Computed values

At the r2SCAN+D3(BJ) level, Mg2GeO4 in Cmc21 shows an average electron effective mass of 0.35 m_e. According to DFT-r2SCAN, NbZn₂Al₃ in P4/mmm has a density of 5.325 g/cm3, an average distance from each atom to its closest neighbor of 2.798 Å, a unit-cell parameter a of 2.800 Å, a c-axis length of 12.12 Å and a Zn-site bond length averaged over the 8 nearest neighbours of 2.798 Å. According to PET-MAD-S 1.6 (machine-learned potential), GePb₂Si₂C₄Sn in P1 (+1% [001] uniaxial strain) has a V/N of 16.4 Å3/atom. At the revM06 level, NaAlTe₂ in I4̄2d (remark: doubtful: it relaxed to a cell whose proportions differ from the given one's by over 8%) shows a calculated band-gap energy of 4.43 eV. According to DFT-HSE06, thortveitite-type indium germanate in C2/m (+3.6% shear deformation between [100] and [010]) has a calculated minimum direct band gap of 3.878 eV, an elastic strain energy of 2.688 meV per atom and a τ_shear of 1.844 GPa. When unstrained In2Ge2O7 (C2/m) is measured, the band gap is 4.43 eV. According to CHGNet 0.3.0 (machine-learned potential), ordered LaAl₀.₂₅Ga₀.₇₅ in Cm (remark: doubtful: it relaxed to a cell whose proportions differ from the given one's by over 8%; without LO-TO splitting) has a maximum zone-center phonon frequency (no LO-TO splitting) of 177 cm-1. At the DFT-PBEsol level, Nb3Ir in Pm-3n shows a density of states N(E) averaged over approximately E_F ± 0.4 eV of 0.763 states/eV per atom. According to DFT-PBEsol, Au₃Li in P4/mmm has an E_form of -0.25 eV per atom. At the DFT-r2SCAN level, aluminum monoxycarbide (Al₂CO) in I4̄2d (+1% [100] uniaxial strain) shows a calculated minimum direct band gap of 2.709 eV. According to HSEsol, Ti₂CuGe in P4/mmm has a V/N of 14.3 Å3/atom. According to DFT-PBEsol, Ru₂IrSi₃ in P4/mmm has a V/N of 12.6 Å3/atom. According to r2SCAN+SOC, Ti₄RuCu in P4/mmm has a V/N of 15.3 Å3/atom. At the rVV10 level, Sb₂Te₅ in C2/m (remark: doubtful) shows a unit-cell parameter a of 15.14 Å. According to MACE-MPA-0 (machine-learned potential), ordered Cd₀.₂Zn₀.₈O in R3m ((0001) plane strained biaxially by +2%) (remark: without LO-TO splitting) has a maximum zone-center phonon frequency (no LO-TO splitting) of 528 cm-1. According to SevenNet-l3i5 (machine-learned potential), AuIn2 in P4/mmm has a V/N of 24.9 Å3/atom. As measured, AuIn2 (Fm-3m) has a volume of 22.91 Å³/atom (diffraction). According to HSEsol, NiPtSb₂ in P3̄m1 has a softest optical mode frequency at q = 0 (negative if unstable) of 89.82 cm-1. At the DFT (LDA) level, wurtzite gallium phosphide shows an E_form of -0.38 eV per atom. In experiments on GaP (cubic, F-43m), the formation enthalpy is -102 kJ/mol. According to DFT-PBEsol, ZnGa₂SnN₄ in Pmm2 has a bulk elastic modulus of 162 GPa. At the OFR2 level, Mg3AlGaSe6 in R3m shows a calculated band-gap energy of 0.21 eV. At the BEEF-vdW level, ZrPt₃Si₂ in P6/mmm shows a softest optical mode frequency at q = 0 (negative if unstable) of -68.23 cm-1. At the r2SCAN+D3(BJ) level, Cd₃Sc₃As₃Se₂S in Cm shows an average ε_∞ of 6.986 and a mean long-wavelength refractive index of 2.643. According to DFT-r2SCAN, fcc gold (+3% [001] uniaxial strain) has a density of 18.61 g/cm3, an average distance from each atom to its closest neighbor of 2.877 Å, a shortest Au–X distance (X in the first shell) of 2.877 Å, a largest Au–ligand distance in the first coordination shell of 2.941 Å and a mean transverse strain ε_trans of -1.320 %. Experiment gives unstrained Au (ccp, Fm-3m) a density of 19.32 g/cm³ (293 K). At the DFT-HSE06 level, Cu3As in Pm-3m shows a V/N of 24.2 Å3/atom. When Cu3As (P-3c1) is measured, the volume is 13.48 Å³/atom (diffraction). At the SevenNet-0 (machine-learned potential) level, ZnCdTi₄O₁₀ in Amm2 shows a Hill shear modulus of 19.50 GPa, a Hill-averaged Young's modulus of 54.21 GPa, a maximum zone-centre vibrational frequency of the computational cell of 940.5 cm-1, a mixing enthalpy with respect to Cmcm ZnTi₂O₅ and Cmcm CdTi₂O₅ of 7.992 meV per atom, an isotropic Poisson ratio (VRH) of 0.390 and a v_L (polycrystal) of 5.322 km s⁻¹.